Calculations on the point defect Sn_Ta in cubic KTaO3 (sublattice concentration 1/8) with AM05 (remark: doubtful) yield a net magnetic moment of the simulation cell (spin only) of 0.043 μ_B and a maximum site-projected spin moment of 0.003 μ_B. Calculations on the point defect Sn_Sb (site 2 of 2) in ordered Rb0.5K0.5SbS2 (C2) (sublattice concentration 1/8) with DFT-LDA (remark: doubtful: it includes the strain energy of another functional's geometry) yield a substitution energy of 0.23 eV. Calculations on ordered Mg0.4Zn0.6Se0.8Te0.2 (R3m) with HSE06 hybrid DFT yield a calculated lowest direct bandgap of 1.526 eV. Calculations on Cd2 Se1 Te5 Zn4 (P1) with HSE06 hybrid DFT yield a calculated largest gap near EF of 1.454 eV and a calculated gap between the highest occupied and lowest unoccupied levels of 1.454 eV. In experiments on Cu1 O1 P1 U1 (P4/nmm), the ordered moment is 2.42 μB (for U, 2 K, neutron powder diffraction). With PBEsol+SOC, we obtain for Cu1 O1 P1 U1 (P4/nmm) (remark: doubtful) an electronic density of states near the Fermi level (within about 0.2 eV) of 1.270 states/eV per atom, a maximum site-projected spin moment of 1.400 μ_B and a largest absolute orbital contribution to an atom's magnetic moment of 1.480 μ_B. Calculations on the point defect V_P (q = 0) (8-fold site) in Ca1 P3 Rh4 (P4/mmm) (vs. pure elements, 32 atoms/cell) with GGA-PBEsol yield a defect formation energy of 3.58 eV. With MACE-MPA-0 (machine-learned potential), we obtain for the point defect Hf_Sn in stannite Cu2ZnSnSe4 (sublattice concentration 1/5) a substitution energy of -1.80 eV. Calculations on YAP (YAlO3) with DD-PBE0 yield a calculated largest gap near EF of 8.307 eV and a calculated gap between the highest occupied and lowest unoccupied levels of 8.307 eV.